Computed values

Calculations on CuRu2Sc3 in P4/mmm, #123 with SevenNet-0 (machine-learned potential) yield an atomic volume of 16.9 Å3/atom.

With SCAN+rVV10, we obtain for ReK2RbO4 in I-4, #82 an atomic volume of 18.7 Å3/atom.

With r2SCAN, we obtain for Pd2Y3 in P4/mbm, #127 an atomic volume of 24.1 Å3/atom.

With PBEsol, we obtain for InCuAg4 in P3m1, #156 an atomic volume of 16.8 Å3/atom.

Calculations on wurtzite MgSe in P63mc with r2SCAN yield an atomic volume of 26.2 Å3/atom.

With PBEsol, we obtain for Sc4S4Se in P-1, #2 an atomic volume of 19.5 Å3/atom.

Calculations on BaAgAl2 in C2/m with PET-OMAD-S (machine-learned potential) yield an atomic volume of 25.8 Å3/atom.

With r2SCAN, we obtain for Al2Te3 in R-3, #148 an atomic volume of 27.5 Å3/atom.

Calculations on GdCoSi3 in I4mm with r2SCAN yield an atomic volume of 15.6 Å3/atom.

With r2SCAN, we obtain for NaLiNb2Se4 in P-3m1 an atomic volume of 19.3 Å3/atom.

Calculations on Ag2Al3 in C2/m with EAM (force field) (remark: doubtful: it relaxed to a cell whose proportions differ from the given one's by over 8%) yield an atomic volume of 16.7 Å3/atom.

Calculations on NaLiO2 in P-6m2 with r2SCAN50 yield an atomic volume of 10.6 Å3/atom.

With r2SCAN+D3(BJ)-ATM, we obtain for MgZrN2 in Pnma an atomic volume of 13.2 Å3/atom.

Calculations on Ni2PdFeMn2 in P4mm, #99 with r2SCAN yield an atomic volume of 12.9 Å3/atom.

Calculations on Co in P6/mmm, #191 with MEAM (force field) yield an atomic volume of 11.2 Å3/atom. In the lab, Co (Fm-3m) shows a volume of 11.13 Å³/atom (291 K, diffraction).

Calculations on Mo2Nb in Fd-3m, #227 with PBEsol yield an atomic volume of 16.7 Å3/atom.

Calculations on scheelite-type CrSrO4 with MACE-MPA-0 (machine-learned potential) yield an atomic volume of 14.4 Å3/atom. When CrSrO4 (P21/c) is measured, the volume is 14.26 Å³/atom (diffraction).

With LDA, we obtain for Ga4As2PBi in P-42m, #111 an atomic volume of 23.8 Å3/atom.

With TM, we obtain for Ir2AuZn3 in P2/m an atomic volume of 13.9 Å3/atom.

Calculations on Cu2YbSi2 in I4/mmm, #139 with r2SCAN yield an atomic volume of 15.5 Å3/atom.

Calculations on NbCaO3 in R-3m, #166 with PBEsol yield an atomic volume of 12.6 Å3/atom.

With HSE06, we obtain for Ge in R-3m (remark: doubtful) an atomic volume of 19.1 Å3/atom. Experimentally, Ge (Fd-3m) has a volume of 22.64 Å³/atom (298 K, diffraction).

With MACE-MPA-0 (machine-learned potential), we obtain for Pb2Ca2SbBiS in I4mm, #107 an atomic volume of 33.1 Å3/atom.

With SevenNet-0 (machine-learned potential), we obtain for SnTi3O8 in P2, #3 an atomic volume of 11.0 Å3/atom.